Simulation summary

Q: What does LAK give for InGaCdO4 (space group R3m)?
A: The calculated widest gap near the Fermi level is 1.431 eV and the calculated gap between filled and empty levels is 1.431 eV.

Q: What does LAK give for Hf₅Ge₃ (space group P6₃/mcm, no. 193)?
A: The density of states within about 0.4 eV of the Fermi level is 0.464 states/eV per atom.

Q: What does LDA give for the (110) surface of zinc-blende CdSe (space group F-43m) (6.5 Å film)?
A: The electron affinity is 4.5 eV.
Measurements on CdSe (hexagonal, P63mc) find an electron affinity of 4.95 eV.

Task: estimate the GGA-PBE result for NbWCr₂N₂ (space group P4mm, no. 99).
Answer: density of states within about 0.2 eV of the Fermi level 0.399 states/eV per atom

Task: estimate the GGA-PBEsol result for the (001) surface of ScAlO3 perovskite (space group Pnma) (7.4 Å film).
Answer: electron affinity 2.8 eV

Q: What does r²SCAN give for the (100) face of GeSi₃ (space group C2/m, no. 12) (slab thickness 18.9 Å, H-passivated)?
A: The electron affinity is 3.8 eV.

Q: What does LDA give for substitutional Ga on the Zn site in MgZnO₂ (space group R3̄m, no. 166) (1 in every 8 substituted)?
A: The calculated widest gap near the Fermi level is 1.864 eV and the calculated gap between filled and empty levels is 0.000 eV.
As measured, MgZnO2 (alloy, P63mc) has a band gap of 4.5 eV (film).

Task: estimate the GGA-PBE result for ZrTi₃S₅O₃ (space group Amm2, no. 38).
Answer: mean distance from S to its 3 nearest neighbours 2.466 Å

Q: What does GGA-PBEsol give for the (010) face of GeSi₂C₂Sn (space group Cm, no. 8) (thickness t = 6.9 Å)?
A: The mean distance to the nearest neighbour is 1.968 Å, the distance between the film's outermost nuclei is 6.289 Å and the shortest distance between two atoms is 1.784 Å.

Q: What does optB88-vdW give for the (11-20) surface of Zn5S4Se (space group R3m) (7.7 Å film)?
A: The electron affinity is 3.8 eV.

Task: estimate the GGA-PBEsol result for HgZnSeTe (space group P3m1, no. 156).
Answer: bulk modulus 51 GPa

Q: What does HSE06 give for substitutional Si on the Sb site (site 4 of 4) in Al₃AsSb₂ (space group P3m1, no. 156) (with 6.25% silicon) (remark: doubtful)?
A: The net spin moment of the cell is 0.000 μB and the largest spin moment on one atom is 0.000 μB.